Simulation summary

Compound & Space group & System & measured & Functional & Remark & Volume per atom [Å^3/atom] \\
\hline
Cu-Pt compound CuPt & Pmma, No. 51 & - & - & PBEsol & - & 13 \\
C17H15PO4 & P1, No. 1 & - & - & r²SCAN+D3(BJ)-ATM & doubtful: the cell isn't fully relaxed & 9 \\
RuBi2O6 & C2/m & - & - & SevenNet-0 (machine-learned potential) & - & 14 \\
MnBO3 & R-3c, No. 167 & - & - & r2SCAN & - & 9 \\
PtCu6Tl & P-6m2 & - & - & r2SCAN & - & 13 \\
Sr3CaSe4 & Pm-3m & - & - & PBEsol & - & 29 \\
Cs2HI & P4/mbm, No. 127 & +0.5% (001) biaxial strain & - & r2SCAN & - & 43 \\
Cr-Tl compound CrTl & Fd-3m, No. 227 & - & - & HISS & - & 22 \\
TiGeO4 & I-4, No. 82 & -0.75% (001) biaxial strain & - & HSE06 & - & 21 \\
Fe-Ir compound Fe4Ir & I4/m, No. 87 & +1.2% (100) biaxial strain & - & PBEsol & - & 12 \\
lanthanum lead oxide La4Pb2O & I4/mmm, No. 139 & - & - & PBEsol & - & 29 \\
Cd3Zn2S2Te3 & Imm2 & - & - & Stillinger-Weber (force field) & - & 28 \\
FeSi-type PtAl & - & - & - & PBEsol & - & 14 \\
Sc3Ti3P2As3Sb & Cm & - & - & PBEsol & - & 18 \\
Zr4GeSSe9 & Cm & - & - & r²SCAN+D3(BJ) & - & 25 \\
Sr-Mg-Al compound SrMgAl4 & F-43m, No. 216 & - & - & HSE06 & - & 21 \\
Mn2N & Pbcn & spins ferromagnetic & - & optPBE-vdW & - & 10 \\
LaCmBr3Cl3 & P-6, No. 174 & uniaxial strain ε = +3% along [11-20] & - & PBEsol & - & 27 \\
rhodium hafnium germanide Rh10HfGe5 & Pm, No. 6 & - & - & r2SCAN & - & 14 \\
Ti-Fe-Tl compound TiFe3Tl2 & P4/mmm, No. 123 & - & - & r2SCAN & doubtful & 17 \\
delafossite AgInO2 & R-3m & - & volume = 14.63 Å³/atom (diffraction) & optPBE-vdW & - & 15 \\
Mo3VS2Se6 & Pm & +1.2% biaxial strain in the (001) plane & - & rev-vdW-DF2 & - & 20 \\
Ru-Cu compound Ru2Cu7 & Immm, No. 71 & - & - & PBEsol & - & 12 \\
Al6PSb5 & Pmmm, No. 47 & - & - & PBEsol & - & 21 \\
Sc-Zn compound Sc3Zn4 & I4/mmm, No. 139 & - & - & MACE-MPA-0 (machine-learned potential) & - & 18 \\
Mg2TeO5 & C2/c, No. 15 & - & - & PBEsol & - & 11 \\
La-Pd-Au-In compound La12PdAuIn4 & P-62m, No. 189 & -0.75% (0001) biaxial strain & - & r2SCAN & - & 32 \\
ZrMoWO8 & Cm & +1.5% uniaxial strain along [010] & - & SevenNet-0 (machine-learned potential) & - & 18 \\
Na2H4InO4Br & P4/nmm, No. 129 & - & - & SevenNet-l3i5+D3(BJ) (machine-learned potential) & - & 14 \\
BaLaP2O8 & P-3m1, No. 164 & - & - & GAM & - & 18 \\
Pt-Ni compound Pt3Ni5 & P4/mmm, No. 123 & - & - & EAM (force field) & - & 12 \\
C6H4ClN3 & P-1, No. 2 & - & volume = 10.63 Å³/atom (100 K, diffraction) & PET-OMAD-S+D3(BJ) (machine-learned potential) & - & 10 \\